Simulation summary

compound; symmetry; system; functional; volume [Å³/atom]; measured
InGa3P4; P3m1; -; TPSS; 22; -
Mg3ZnO4; Pm-3m; pressure: 20 GPa; PBE+D4; 9; -
Ag3Cu3SnGe; Pmm2; -; PBEsol; 15; -
PbMgS2; I4/mcm; -; PET-OMAD-S (machine-learned potential); 21; -
TiSi; Cmmm; biaxial ε_∥ = +2.25%, (001) plane; PBE; 15; -
Sn3Si7; R3m; uniaxially strained by +3% along [11-20]; PBEsol; 24; -
AgCuAl2; P2/m; biaxial ε_∥ = -2.4%, (001) plane; rev-vdW-DF2; 15; -
MnS; Cmc2_1; uniaxially strained by -0.75% along [100]; PBE; 21; unstrained MnS (F-43m): volume = 21.95 Å³/atom (diffraction)
Ti3Nb2CN4; R3m; +2% uniaxial strain along [0001]; PBEsol; 10; -
CuInCl4; Cmmm; pressure: 6 GPa; RPBE; 22; -
1T-PtTe2; -; -; r2SCAN+rVV10; 25; volume = 24.43 Å³/atom (diffraction)
TiTaCV; R3m; -; MACE-MPA-0 (machine-learned potential); 14; -